Calculated properties

compound  space group  system  theory  remark  result  measured
copper manganese bromide Cu2MnBr6  -  2D form, biaxial strain ε_∥ = +3%  DFT (PBE)  -  electron affinity 6.03 eV  -
Zr2AlC MAX phase  #194  -  r2SCAN+rVV10  doubtful: it includes the strain energy of another functional's geometry  formation energy -0.78 eV/atom  -
gamma-P3N5  -  (001) plane strained biaxially by +2.4%  DFT (PBEsol)  -  electron effective mass 0.74 m_e  -
hexagonal molybdenum rhenium telluride MoReTe4  #187  -  rev-vdW-DF2  -  volume 25.5 Å³/atom  -
cubic BaCaYPO6  #216  -  DFT (PBEsol)  doubtful: it includes the strain energy of another functional's geometry  formation energy -2.85 eV/atom  -
trigonal aluminum niobium vanadium nitride AlNb4VN6  #156  -  DFT (PBEsol)  -  computed band gap 0.00 eV  -
CaCl2-type CaBr2  -  uniaxially strained by -0.5% along [010]  DFT (PBE)  -  volume 33.6 Å³/atom  unstrained CaBr2 (Pnnm): volume 32.74 Å³/atom (diffraction)
orthorhombic lanthanum fluoride LaF3  #62  -  r2SCAN+D3(BJ)  -  volume 14.2 Å³/atom  LaF3 (P-3c1): volume 13.69 Å³/atom (diffraction)
trigonal Bi2TeSe  #156  -  HSE06 hybrid DFT  doubtful: the step to a band edge, which was taken from another method's bands, may not hold here  computed band gap 0.17 eV  -
cubic Mg4SnSiO8  #216  (001) plane strained biaxially by -2.4%  SevenNet-0 (machine-learned potential)  -  energy relative to the unstrained cell 8.983 meV/atom; mean in-plane stress, positive in tension -5.820 GPa  -
hexagonal Ni-Ag compound NiAg  #187  -  r2SCAN meta-GGA  doubtful  magnetic moment 0.25 μB/atom  -
hexagonal scandium aluminum phosphide Sc2AlP3  #187  external pressure of 5 GPa  r2SCAN meta-GGA  -  volume 17.5 Å³/atom  -